At the r2SCAN+rVV10 level, rhombohedral AgF₆Mn (space group R-3) shows an electronic DOS in a window of about ±0.2 eV centered on the Fermi energy of 0.469 states/eV per atom, a spin polarization near the Fermi level of -100 % and a highest spin moment of any atom of 2.561 Bohr magnetons.

At the r2SCAN+D3(BJ) level, orthorhombic Cu$_{2}$HgZrSe$_{2}$Te$_{2}$ (space group Fmm2) shows a calculated lowest direct bandgap of 0.455 eV.

According to DFT (LDA), MgZnSe2 (space group R-3m) has an atomic volume of 18.8 Å3/atom.

According to DFT (PBEsol), orthorhombic PbGe$_{7}$ (space group Pmm2) has a Θ$_{D}$ (elastic) of 279.7 K.

As measured, Ag3Sn (Pmmn) has a volume of 18.49 Å³/atom (diffraction). At the optB88-vdW level, orthorhombic Ag$_{3}$Sn (space group Pmm2) shows an atomic volume of 19.5 Å3/atom.

According to PET-MAD-S 1.6+D3(BJ) (machine-learned potential), trigonal ordered Cd$_{0.625}$Hg$_{0.375}$S (space group P3m1) ((0001)-plane biaxial strain: -3%) has a strain energy E$_{s}$ of 12.28 meV atom⁻¹ and an average in-plane stress (σ$_{xx}$ + σ$_{yy}$)/2 (tensile > 0) of -2.574 GPa.

At the r2SCAN+rVV10 level, WZnAl2 (space group I-4m2) (-2% biaxial strain in the (001) plane) shows an atomic volume of 14.0 Å3/atom.

At the MACE-MPA-0+D3(BJ) (machine-learned potential) level, trigonal InGa$_{5}$As$_{6}$ (space group P3m1) shows a bulk modulus of 69 GPa.

According to HSE06+BSE, Ba2LaNbO6 (space group C2/m) (remark: doubtful) has a ground-state direct-exciton binding energy of 0.644 eV and an index of refraction n at a wavelength of 589 nm accounting for electron-hole attraction of 2.234.

At the r2SCAN+rVV10 level, Ti4GaN2S (space group P-6m2) shows an electronic DOS in a window of about ±0.2 eV centered on the Fermi energy of 0.489 states/eV per atom.

According to DFT (PBEsol), orthorhombic LiPr$_{2}$S$_{3}$H (space group Immm) has an enthalpy of formation of -1.61 eV per atom.

When AlN (F-43m) is measured, the smallest direct gap is 5.93 eV (film, spectroscopic ellipsometry). At the DD-RSH-CAM level, tetragonal AlN (space group P4$_{2}$/mnm) (uniaxial strain ε = +3% along [110]) shows a calculated lowest direct bandgap of 5.881 eV.